Computed values

[DFT (PBEsol)] Mg3Li2Au in P-3m1, (10-10) surface, 12.0 Å film: surface energy γ = 0.90 J/m2
[DFT (PBE)] ordered NaTa0.5Nb0.5O3 in C2 (remark: doubtful): electron band mass = 2.53 m0
[DFT (PBE)] ordered PdGe0.5Si0.5(010) surface in P21/m, 7.0-Å-thick slab: electron work function = 4.50 eV
[DFT-LDA] FeCo2, (0001) film, roughly 12 Å in thickness, a {111} face of the cubic parent, outermost cobalt substituted with palladium: electron work function = 5.26 eV
[HSE06@PBE] orthorhombic BaCl2(001) surface in Pnma, 14.0-Å-thick slab: calculated band gap = 6.43 eV
[MACE-MPA-0 (machine-learned potential)] NbMoSe4 in Pmmn, sheet, 1L nanosheet (remark: doubtful: it includes the strain energy of another functional's geometry): formation energy from the elements = -0.77 eV/atom
[HSE06 hybrid DFT] NiWO4 in P2/c (remark: not the ground state): calculated widest band gap in the vicinity of the Fermi level = 3.332 eV, calculated E_gap (HOMO-LUMO) = 3.332 eV, largest local spin magnetic moment μ_spin = 1.729 μ_B; vs experimental value: band gap 2.97 eV (wolframite), ordered moment 2.25 μB (for Ni, by neutron diffraction, on a single crystal)
[MACE-MPA-0 (machine-learned potential)] Fe7Co5NiPt in Amm2: max. Γ phonon freq. (computed cell) = 293.9 1/cm
[rSCAN] RhCuAl2 in P4/mmm, neutral Al vacancy, 32-atom cell, from the pure elements (remark: doubtful: it includes the strain energy of another functional's geometry): formation enthalpy = 1.93 eV
[PBE+D3(BJ)] ordered In0.5Al0.5O in P63/mmc: calculated E_gap (HOMO-LUMO) = 0.000 eV
[DFT (PBEsol)] NiCu3(010) surface in C2/m, 3.8-Å-thick slab: average distance from each atom to its closest neighbor = 2.399 Å, distance between the top and bottom atomic planes of the slab = 2.418 Å, min. internuclear distance = 2.248 Å
[DFT (PBE)] Ni2B(101) surface in I4/mcm, 4.8-Å-thick slab: D(E) averaged from about 0.2 eV below to about 0.2 eV above EF = 0.518 states/eV per atom
[HSE06 hybrid DFT] Cs2CrFeCl6 in C2/m: largest local spin magnetic moment μ_spin = 3.608 μ_B
[DFT (PBE)] NiAl in R-3m, (10-10) surface, 8.7 Å film: average distance from each atom to its closest neighbor = 2.403 Å, distance between the top and bottom atomic planes of the slab = 7.261 Å, min. internuclear distance = 2.351 Å
[WC] MgSnGeSiN4 in P1 (remark: doubtful: it includes the strain energy of another functional's geometry): formation energy from the elements = -0.52 eV/atom
[DFT (PBEsol)] Ta2Nb4N3 in C2/m: volumetric mass density = 10.88 g/cm3, average distance from each atom to its closest neighbor = 2.141 Å, lattice parameter a = 5.274 Å, b lattice parameter = 9.090 Å, cell length c = 4.940 Å, angle between the a and c axes of the conventional cell = 90.06 °
[optB88-vdW] TiMoS2Se2 in P-6m2: D(E) averaged from about 0.4 eV below to about 0.4 eV above EF = 0.340 states/eV per atom
[PBE+D3] Sr2CaF6 in P-3m1: calculated band gap = 6.76 eV
[mBJ] ordered InP0.5Sb0.5 in Cm: directionally averaged hole effective mass (harmonic mean) = 0.089 m0
[DFT (PBE)] WC-type NbN in P-6m2, (11-20) surface, 5.9 Å film: D(E) averaged from about 0.2 eV below to about 0.2 eV above EF = 0.611 states/eV per atom
[rVV10] Pt2S3Te in P3m1, As substituting for S (site 2 of 3), 1 in 12 (remark: doubtful: it includes the strain energy of another functional's geometry): energy of substitution = 0.37 eV
[r2SCAN meta-GGA] BeGeAs2 in Cm: D(E) averaged from about 0.4 eV below to about 0.4 eV above EF = 0.052 states/eV per atom
[DFT (PBE)] TaNbRu2 in P4/mmm, (110) surface, 6.5 Å film: electron work function = 4.58 eV
[PET-OMat-S (machine-learned potential)] CaMnCoP2 in I-4m2: formation energy from the elements = -0.87 eV/atom
[DFT (PBEsol)] A15 Nb3Pt, neutral platinum-on-niobium antisite defect, Pt-rich environment, 32 atoms per supercell: formation enthalpy = -1.23 eV
[DFT (PBEsol)] 3R-LaCuO2(11-20) surface, 5.7-Å-thick slab: conduction band minimum below the vacuum level = 1.57 eV
[HSE06@PBE] Mg2SnZn3S3Se3 in P31m: calculated band gap = 1.43 eV
[optB88-vdW] ordered GeS0.25Se0.75 in Pmc21, sheet, 1L nanosheet: E_vac − E_VBM = 4.78 eV
[revPBE] WMoS3O, sheet: formation energy from the elements = -1.05 eV/atom
[DFT-LDA] SnBiSbTe4 in R3m (remark: doubtful: the gap is so narrow that the bands may be inverted): electron band mass = 0.10 m0
[PBE+D3(BJ)] Zr3SnS8 in P-3m1: formation energy from the elements = -1.34 eV/atom
[DFT (PBE)] Au2PbP2(110) surface in Cmcm, 12.7-Å-thick slab (remark: doubtful): D(E) averaged from about 0.2 eV below to about 0.2 eV above EF = 0.319 states/eV per atom